Calculated properties

Crystal  Space group  Case  Method  Average volume per atom [Å3/atom]  measured
Cd3Mg2S4Se  Imm2  under biaxial strain of +0.75% in the (001) plane  PBEsol  24.6  -
BaClO  C2/m  -  rVV10  24.0  -
BaRhGa  P4/nmm  -  HSE06  27.7  -
Ag2GaInSe2Te2  C2  under biaxial strain of +1% in the (001) plane  r²SCAN  29.7  -
AgBi3O6  P2/m  -  vdW-DF3-opt1  15.1  -
3C-carborundum  F-43m  under biaxial strain of +3% in the (111) plane  GAM  10.8  unstrained SiC (F-43m): volume 10.35 Å³/atom (diffraction)
Pd3Se2  R32  under an applied pressure of 5 GPa  HSE06  17.9  -
ordered Cd0.75Zn0.25Te  I-42m  -  LDA  31.9  -